Computed values

* Li18Cd11Sn9AsHS39 [P1], (-111) surface: r²SCAN specific surface energy 0.27 J m-2
* tetragonal Ta₄NbWRe₄ [I4/mmm, no. 139]: r²SCAN G 133 GPa, tensile modulus 345 GPa
* BaPdPtGe2 [I-4m2]: revTPSS net magnetic moment μ 0.00 μB/atom
* La6GeTe7 [P21], (102) surface: r²SCAN (remark: on (102), with the saddle 0.11 eV below the gas) r2SCAN E_act for surface dissociation of H₂ (gas-phase initial state) 0 eV
* cubic Zn₄In₆Se₁₃ [I4̄3m, no. 217]: r²SCAN volume 30.6 Å³ per atom
* Ni2TlPb2Bi4 [Pmn21]: r²SCAN mass per unit volume 9.91 g/cm3, formation energy with respect to competing phases 37 meV per atom, atomization energy per atom 2.90 eV per atom, D(EF) 0.52 per eV per atom
* monoclinic Ba₉La₂S₁₂ [C2/m, no. 12]: HSE calculated Eg 3.16 eV
* orthorhombic Ca₅Y₄Ge₁₀ [Amm2, no. 38]: r²SCAN heat of formation -0.79 eV per atom
* tetragonal Hg₂SnS₄ [I4̄, no. 82]: r2SCAN+rVV10 B0 36 GPa
* orthorhombic Pr₃Tb₃Al₂Br₆ [Fmmm, no. 69]: vdW-DF2 mass per unit volume 5.20 g/cm3, D(EF) 0.19 per eV per atom
* CeGdN2 [R-3m], dilute O solute: r²SCAN heat of solution of oxygen on the nitrogen sublattice -6.54 eV, N-site substitutional solution enthalpy of O at solute saturation 0.01 eV, volume change per O atom substituting for N -0.1 Å^3
* rhombohedral SrZnPbAs₂ [R3̄m, no. 166]: rev-vdW-DF2 exfoliation energy 24.0 meV/Å^2
* orthorhombic BaCaY₂F₁₀ [Cmc2₁, no. 36]: r2SCAN+rVV10 mass per unit volume 4.74 g/cm3, formation energy with respect to competing phases 21 meV per atom, atomization energy per atom 5.99 eV per atom
* rhombohedral Al₆Ge₅ (011̄2) surface [R3̄c, no. 167]: r²SCAN specific surface energy 0.71 J m-2
* BaIrIn6 [P4/mmm]: r²SCAN B0 61 GPa
* Lu2YN3 [P-3m1]: HSE calculated minimum direct energy gap 1.57 eV, calculated Eg (with SOC) 0.88 eV
* Hf4C3O [Pm-3m]: GGA-PBEsol G 189 GPa, tensile modulus 453 GPa
* tetragonal NaLiZn₂As₂ [I4̄2d, no. 122]: r²SCAN shallow-donor binding energy in the hydrogenic effective-mass approximation 2.4 meV, hydrogenic donor radius 164.8 Å, static dielectric constant for point-charge screening 18.0
* monoclinic EuSbO₄ [P2₁/c, no. 14]: r²SCAN heat of formation -2.33 eV per atom
* tetragonal La₇Se₁₀ [I4̄, no. 82]: r²SCAN volume 27.9 Å³ per atom
* tetragonal Ba₄Mg₄SbAs₃F₄ (102) surface [P4mm, no. 99]: r²SCAN specific surface energy 0.65 J m-2
* MgHgTe2 [R3m], neutral Hg vacancy, Hg-rich: r2SCAN+rVV10 energy of formation 1.82 eV
* cubic K₃NaO [Pm3̄m, no. 221]: r²SCAN mass per unit volume 1.52 g/cm3, formation energy with respect to competing phases 182 meV per atom, atomization energy per atom 1.87 eV per atom
* tetragonal Ca₃Os₄Si₄ [I4/mmm, no. 139]: r²SCAN net magnetic moment μ 0.00 μB/atom
* hexagonal TiAuAl [P6₃/mmc, no. 194]: r²SCAN maximum local moment m_max 0.81 μB, magnetization 0.00 T, absolute DOS spin polarization at EF 0.00 %, FM stabilisation energy against the most favourable competing order -13 meV per magnetic atom
* orthorhombic Sr₄Bi₂Se [Pbam, no. 55]: r²SCAN net magnetic moment μ 0.00 μB/atom
* monoclinic Ta₄W₄CuHg [C2/m, no. 12]: r²SCAN average surface energy of the equilibrium crystal shape 1.07 J m-2, dominant facet family's share of the equilibrium crystal shape (ECS) area 71 %, flatness of the Wulff polyhedron 4.51, elongation of the crystal's equilibrium form 1.22, Wulff crystal sphericity 0.61, formation energy at a particle size of 5 nm 0.231 eV per atom
* MoB2O6 [Pmn21]: HSE calculated Eg 4.57 eV
* orthorhombic Ti₄VC₂N₃ [Immm, no. 71]: r²SCAN maximum local moment m_max 0.72 μB, magnetization 0.00 T, absolute DOS spin polarization at EF 0.00 %, FM stabilisation energy against the most favourable competing order -33 meV per magnetic atom
* cubic Mo₂Be₃Si [P4₃32, no. 212]: r²SCAN mass per unit volume 6.28 g/cm3, formation energy with respect to competing phases 14 meV per atom, atomization energy per atom 4.93 eV per atom, D(EF) 0.46 per eV per atom
* orthorhombic lithium metatantalate [Pnma, no. 62]: HSE volume 10.3 Å³ per atom [expt.: LiTaO3 (R3c): volume 10.56 Å³/atom (diffraction)]
* rhombohedral NiPtO₃ (0001) surface [R3̄, no. 148], on: cation: r2SCAN+U H₂O adsorption energy (ΔE_ads) at a cationic metal or metalloid center -0.89 eV, NH₃ adsorption energy (ΔE_ads) at a cationic metal or metalloid center -1.08 eV, ΔΔE_ads(H₂O − NH₃) at a metal/metalloid ion site 0.19 eV